DFT results

Crystal  Space group  Case  experiment  Functional  Remark  Result
AlBAsSb  R3m, No. 160  +1.5% biaxial strain in the (0001) plane  -  PBE+D3(BJ)  -  volume per atom 21 Å³ per atom
Ga4C  R-3m  -0.5% biaxial strain in the (0001) plane  -  GGA-PBE  -  volume per atom 20 Å³ per atom
BiGaSe2Te  P3m1  at 1.5 GPa  -  LDA  -  volume per atom 24 Å³ per atom
InCuGa2O4  P-6m2  -  -  GGA-PBEsol  -  bulk elastic modulus 154 GPa
TiHf2NbO8  Cmm2, No. 35  -  -  r²SCAN  -  maximum spin magnetic moment on a single atom 0.481 μB
Zr2CoCu  Pm  -1.5% uniaxial strain along [001]  -  EAM (force field)  doubtful: it relaxed to a cell whose proportions differ from the given one's by over 8%  volume per atom 16 Å³ per atom
HfTiS4  P-3m1  +1.2% uniaxial strain along [0001]  -  PBE+D3(BJ)  -  softest optical mode frequency at q = 0 (negative if unstable) 28.24 1/cm
MnTe  P6_3/mmc, No. 194  +3.6% biaxial strain in the (0001) plane  unstrained MnTe (hexagonal, P63/mmc): density = 6 g/cm³ (298 K)  GGA-PBEsol  -  unit cell dimension a 4.121 Å; c-axis length 12.52 Å; volumetric mass density 6.585 g cm⁻³; average nearest-neighbor distance ⟨d_NN⟩ 2.834 Å; shortest bond length from Te to its first coordination sphere 2.820 Å; longest Te bond length in the first coordination shell 2.877 Å
LiBiO3  R3c, No. 161  at 12 GPa  LiBiO3 (Pccn) at ambient pressure: optical gap = 1.7 eV (diffuse reflectance)  PBE0@PBE  -  calculated band gap E_g 2.8 eV
InGaN2  R-3m, No. 166  -  -  r2SCAN+D3(BJ)  without LO-TO splitting  highest-frequency Γ mode without LO–TO splitting 602 1/cm
HfRuN  Pm  -  -  r²SCAN  -  mean Ru-site bond distance (CN = 3) 2.112 Å
IrPtGe2  Pmn2_1, No. 31  -  -  r²SCAN  -  unit cell dimension a 3.682 Å; cell length b 5.551 Å; c-axis length 6.235 Å; volumetric mass density 13.88 g cm⁻³; average nearest-neighbor distance ⟨d_NN⟩ 2.473 Å; shortest bond length from Ir to its first coordination sphere 2.486 Å
WMoSe3Te  P3m1, No. 156  +1.6% biaxial strain in the (0001) plane, other dimensions held  -  rev-vdW-DF2  without LO-TO splitting  highest-frequency Γ mode without LO–TO splitting 331 1/cm
ScTaAl2As2  F222  -  -  LDA  without LO-TO splitting  highest-frequency Γ mode without LO–TO splitting 404 1/cm
RuCu2Al6  I4/mmm, No. 139  +3% biaxial strain in the (001) plane  -  WC  -  N(E) within ~0.2 eV of E_F 0.439 states/eV per atom
Pt4TiSi3  Pm, No. 6  -  -  GGA-PBE  -  N(E) within ~0.2 eV of E_F 0.350 states/eV per atom
Cd3Mg5S8  P3m1, No. 156  -  -  GGA-PBEsol  -  E_form -1.1 eV atom⁻¹
CdCuO2  P3m1  -  -  GGA-PBEsol  -  unit cell dimension a 3.341 Å; c-axis length 11.18 Å; volumetric mass density 6.388 g cm⁻³; average nearest-neighbor distance ⟨d_NN⟩ 2.022 Å; shortest bond length from O to its first coordination sphere 1.910 Å; longest O bond length in the first coordination shell 2.198 Å
TaMo3  Pm-3n, No. 223  -  -  PW91  -  volume per atom 17 Å³ per atom
MnGeO4  Cmmm  -  -  revPBE  not the ground state  maximum spin magnetic moment on a single atom 2.528 μB
Fe6PtPd  P4/mmm  +1.2% shear strain between [100] and [001]  -  GGA-PBEsol  -  N(E) within ~0.2 eV of E_F 1.135 states/eV per atom; spin polarization near the Fermi level -51.72 %; maximum spin magnetic moment on a single atom 2.673 μB; E_strain 0.480 meV atom⁻¹; shear stress 1.043 GPa
Hg3Cd4SeTe6  Cm, No. 8  -  -  PET-MAD-S 1.6 (machine-learned potential)  -  E_form -0.4 eV atom⁻¹
NaBiS2  C2/m, No. 12  -  -  GGA-PBEsol  -  volumetric mass density 5.240 g cm⁻³; average nearest-neighbor distance ⟨d_NN⟩ 2.841 Å
chalcopyrite CuInTe2  -  +2.25% biaxial strain in the (110) plane  -  PET-MAD-S 1.6 (machine-learned potential)  -  E_strain 8.269 meV atom⁻¹; mean in-plane stress (negative in compression) 1.876 GPa
Tl3Cu5O4  C2  -  -  GGA-PBE  -  calculated band gap E_g 0.8 eV
Mg2PtCd  P6_3/mmc, No. 194  -  -  PET-OMAD-S (machine-learned potential)  without LO-TO splitting  highest-frequency Γ mode without LO–TO splitting 323 1/cm
Ir4SiGe  P-6m2, No. 187  -  -  r²SCAN  -  E_form -0.1 eV atom⁻¹
delafossite ScAgO2  -  -  -  SevenNet-l3i5 (machine-learned potential)  -  bulk elastic modulus 124 GPa
HfVO4  P-4m2  -  -  PBEsol+U  -  maximum spin magnetic moment on a single atom 1.111 μB
h-BN  P63/mmc  -1.5% uniaxial strain along [0001]  unstrained BN (hexagonal, AA' stacking, P63/mmc): highest zone-centre phonon = 1366 cm⁻¹ (Raman spectroscopy)  rev-vdW-DF2  without LO-TO splitting  highest-frequency Γ mode without LO–TO splitting 1346 1/cm
NbWS3Te  P3m1, No. 156  +1.5% biaxial strain in the (0001) plane  -  PBE+D3(BJ)  -  strain along the (0001) plane normal -1.241 %
CdZn5S3Se3  Cm, No. 8  +1.5% biaxial strain in the (100) plane  -  Stillinger-Weber (force field)  -  E_strain 4.694 meV atom⁻¹; mean in-plane stress (negative in compression) 2.213 GPa